gamma-CuTi-type ZrAg: theory against experiment

Lattice constant c: calculated: OFR2 6.569 Å; r²SCAN 6.606 Å; RPBE 6.719 Å; PBE 6.643 Å; PBE0 6.6 Å; SCAN 6.547 Å; LAK 6.818 Å; r2SCAN-L 6.653 Å; optB88-vdW 6.606 Å; HSE06 6.618 Å; r2SCAN+D4 6.592 Å; LDA 6.449 Å; BLYP 6.743 Å; rVV10 6.679 Å | measured: 6.603 Å (B11)
Lattice constant a: calculated: PBE+D3 3.449 Å; LDA 3.416 Å; vdW-DF3-opt2 3.469 Å; r²SCAN 3.48 Å; PBE0 3.49 Å; r2SCAN0 3.483 Å; PBE 3.495 Å; r2SCAN+rVV10 3.466 Å; r2SCAN-L 3.486 Å; HSE06 3.465 Å; r2SCAN+D3 3.458 Å; B3LYP 3.522 Å; PBEsol 3.445 Å; revPBE 3.516 Å | measured: 3.471 Å (B11)
Volume: calculated: r²SCAN 20 Å³/atom; MS2 19.69 Å³/atom; r2SCAN-L 20.22 Å³/atom; PBEsol 19.37 Å³/atom; PBE 20.29 Å³/atom; HSE06 20.04 Å³/atom; MACE-MPA-0 (a learned potential that was trained on PBE), at its own relaxed structure and not DFT's 20.1 Å³/atom; OFR2 19.64 Å³/atom; vdW-DF3-opt2 19.74 Å³/atom; PBE0 20.09 Å³/atom; rVV10 20.61 Å³/atom; LDA 18.86 Å³/atom; HSE06+D3 18.96 Å³/atom; vdW-DF2 21.88 Å³/atom | measured: 19.85 Å³/atom (diffraction)